* ZrVSn (I4/mmm, #139): SOGGA11 D(E) averaged from about 0.2 eV below to about 0.2 eV above EF 0.728 states/eV per atom
* Ga2SbTe3Se (Cm, #8): DFT-HSE06 D(E) averaged from about 0.4 eV below to about 0.4 eV above EF 0.373 states/eV per atom
* Ruddlesden-Popper Ba2SnO4 (I4/mmm), +4.5% uniaxial strain along [100]: DFT-r2SCAN c-axis lattice parameter 13.15 angstrom, crystal density 6.429 g/cm^3, mean nearest-neighbor separation 2.231 angstrom, shortest Sn–neighbor distance in the first coordination shell 2.053 angstrom, maximum distance from Sn to its first-shell neighbors 2.174 angstrom, average strain perpendicular to the loading direction -0.984 %; vs observed: Ba2SnO4 (I4/mmm): density = 6.4 g/cm³ (nanostructure, experimental, nanocrystalline powder, hydrostatic in toluene); unstrained Ba2SnO4 (I4/mmm): a = 4.13, c = 13.27 Å
* Sn3Ge5 (Cm, #8), +1% biaxial strain in the (001) plane: DFT-PBEsol (remark: without LO-TO splitting) highest optical phonon frequency at Γ 252 cm^-1
* Ca4SeSF4 (C2/m, #12): DFT-PBEsol transverse elastic wave velocity in the polycrystal 3.425 km s⁻¹, elastic Debye temperature θD 436.9 K
* LaLiSTe (R-3m, #166), +1.5% biaxial strain in the (10-10) plane, other dimensions held: SevenNet-0 (machine-learned potential) (remark: without LO-TO splitting) highest optical phonon frequency at Γ 260 cm^-1
* ZrGe (Cmcm, #63): HISS+SOC (remark: doubtful: it includes the strain energy of another functional's geometry) E − E(Fm-3m) -36.84 meV atom⁻¹
* stannite Cu2ZnSnS4, +3% uniaxial strain along [100]: DFT (LDA) cell volume per atom 19 Å3/atom; vs observed: unstrained Cu2ZnSnS4 (I-4): volume = 20.02 Å³/atom (293 K, diffraction)
* AlPSiS (P3m1): RPA@r2SCAN formation energy -0.7 eV per atom
* half-Heusler TiPtGe: DFT-HSE06 theoretical electronic band gap 1.6 eV
* Sc2CuAl3 (Cm, #8), on the lattice of Y2CuAl3: DFT-PBEsol electron-phonon coupling constant λ 0.562, electronic mean free path ℓ at 300 K 3.086 nm
* L12 FeCu3 (Pm-3m): DFT-PBEsol (remark: not the ground state) lowest optical phonon frequency at Γ (imaginary shown as negative) 160.2 cm^-1